## orthorhombic TaNbRu<sub>2</sub>Co<sub>2</sub> (Imm2, #44), [010] axis strained uniaxially by -1%
r²SCAN results
mean atomic volume: 13.9 Å^3/atom

## TiAl3-type NbGa<sub>3</sub>, pressurized to 15 GPa
r²SCAN results
mean atomic volume: 14.3 Å^3/atom
measured: NbGa3 (I4/mmm) at ambient pressure: volume = 15.65 Å³/atom (293 K, diffraction)

## GeSi7 (Pm)
PBEsol results
mean atomic volume: 20.4 Å^3/atom

## antiperovskite Sr3PbO (Pm-3m)
r²SCAN results
mean atomic volume: 27.7 Å^3/atom
measured: volume = 27.32 Å³/atom (diffraction)

## tetragonal CdO (cadmium(II) oxide) (P4<sub>2</sub>/mnm, #136)
PBEsol results
mean atomic volume: 17.0 Å^3/atom
measured: CdO (Fm-3m): volume = 12.94 Å³/atom (diffraction)

## HfAl (P4/mmm)
PBEsol results
mean atomic volume: 18.3 Å^3/atom

## Ga2InAlAs4 (P-4m2, #115), -2.25% axial strain in the [110] direction
MACE-MPA-0 (machine-learned potential) results
mean atomic volume: 24.9 Å^3/atom

## TaPd5 (F-43m)
MACE-MPA-0 (machine-learned potential) results
mean atomic volume: 16.3 Å^3/atom

## PbCdSSe (Pmm2)
PBE results
mean atomic volume: 27.4 Å^3/atom

## cubic Zn<sub>4</sub>SnSiO<sub>8</sub> (F-43m, #216)
PBE results
mean atomic volume: 11.1 Å^3/atom

## AlB2-type tantalum diboride
PET-OMat-S (machine-learned potential) results
mean atomic volume: 9.2 Å^3/atom
measured: volume = 8.98 Å³/atom (diffraction)

## Ga2Al2N3P (Pm)
PET-OMAD-S (machine-learned potential) results
mean atomic volume: 12.9 Å^3/atom